With HSE06@PBE, we obtain for a (100)-oriented surface of Al2AsGaP2 (space group Imm2, no. 44) (d_slab = 11.7 Å) a computed band gap of 1.82 eV.
With PBE, we obtain for a (010) film of O4SnTi (~10 Å thick ({110} of the parent tetragonal lattice), outermost O replaced by S) a mean distance to the nearest neighbour of 2.053 Å, a height between the outermost atoms of 10.49 Å and a distance from a replaced site to the nearest atom of the rest of the film of 2.368 Å.
With PBEsol, we obtain for face-centered cubic gold a volume of 17.0 Å³/atom. In the lab, it shows a volume of 16.96 Å³/atom (diffraction).
Calculations on a sheet of Mo2SSe3 (space group C2/m, no. 12) (1L) with PBE+D3(BJ) yield a computed band gap of 1.56 eV.